Simulation summary

Within PBE+rVV10L, Zr$_2$S$_3$Te (space group P3m1, No. 156) (remark: doubtful: it includes the strain energy of another functional's geometry) is found to have an E$_f$ of -1.3 eV atom⁻¹. Measurements on Co2P (Pnma) find a volume of 10.92 Å³/atom (diffraction). Co$_2$P (space group Fm$\bar{3}$m, No. 225) was studied in r2SCAN meta-GGA, where its volume equals 11 Å³ per atom. PtRhCu2 (space group R3m) (on the lattice of PtNiCu2) was studied in DFT (PBE), where its average DOS within approximately ±0.2 eV of the Fermi level equals 0.992 states/eV per atom and its mean Fermi speed equals 3.582 10⁵ m/s. Within DFT (PBE), MgZn$_4$S$_5$ (space group R3m, No. 160) (under biaxial strain of +3% in the (0001) plane) is found to have a calculated minimum vertical band gap of 2.049 eV. HfZrVN$_3$ (space group P3m1, No. 156) ([11$\bar{2}$0], [0001] shear strain component = +2.25%) was studied in DFT (PBE) (remark: doubtful), where its average DOS within approximately ±0.2 eV of the Fermi level equals 0.518 states/eV per atom, its strain energy per atom equals 3.152 meV per atom and its shearing stress equals 4.112 GPa. Ru$_{11}$Rh (space group Amm2, No. 38) was studied in DFT (PBEsol), where its lowest q = 0 optical phonon frequency ν$_{opt}$ (minus sign if imaginary) equals 130.6 cm^-1. Within DFT (PBE), W$_2$Mo (space group P$\bar{3}$m1, No. 164) (under biaxial strain of -1.5% in the (0001) plane) is found to have a calculated band gap E$_g$ of 0.0 eV. Within PBE+D3(BJ), In$_3$GaTeSe$_3$ (space group P3m1, No. 156) (+2.4% biaxial strain parallel to (0001), zero out-of-plane strain) is found to have a strain energy per atom of 8.254 meV per atom and an average in-plane stress (tensile positive) of 1.789 GPa. W5Mo (space group Cmmm) (-2% uniaxial strain along [100]) was studied in DFT (PBE) (remark: doubtful: the k-mesh, or the interpolation on it, may be too coarse), where its average DOS within approximately ±0.2 eV of the Fermi level equals 0.511 states/eV per atom. Ag$_{11}$CuSn$_4$ (space group Pmm2, No. 25) (under biaxial strain of -1.2% in the (001) plane) was studied in PET-MAD-S 1.6 (machine-learned potential), where its strain energy per atom equals 1.574 meV per atom and its average in-plane stress (tensile positive) equals -1.161 GPa. Experiment gives unstrained SiO2 (P3221) a highest zone-centre phonon of 1157 cm⁻¹ (1.5 K, infrared reflectivity fit). Within CHGNet 0.3.0+D3(BJ) (machine-learned potential), α-quartz SiO2 (space group P3221) (+3% uniaxial strain along [1-100]) (remark: without LO-TO splitting) is found to have a highest phonon wavenumber at q = 0 (without LO–TO splitting) of 1098 cm^-1. GeSi$_3$C$_4$ (space group P3m1, No. 156) (under biaxial strain of +1.5% in the (0001) plane) was studied in GFN1-xTB (tight binding), where its volume equals 12 Å³ per atom. PdPtCo$_2$O$_4$ (space group C2/m, No. 12) was studied in RPBE, where its average DOS within approximately ±0.2 eV of the Fermi level equals 0.168 states/eV per atom. Within r2SCAN meta-GGA, In4PO4I (space group C2/m) (+2% uniaxial strain along [100]) is found to have a longest P bond length in the first coordination shell of 2.657 Å and a mean ε$_{trans}$ of -0.626 %. Within PET-OMAD-S (machine-learned potential), a free-standing 2D crystal of GaN (remark: without LO-TO splitting) is found to have a highest phonon wavenumber at q = 0 (without LO–TO splitting) of 725 cm^-1. Within DFT (PBE), Y$_2$Mn$_5$Fe$_6$Co$_6$ (space group R$\bar{3}$m, No. 166) is found to have an a of 8.312 Å and a unit-cell edge length c of 12.19 Å.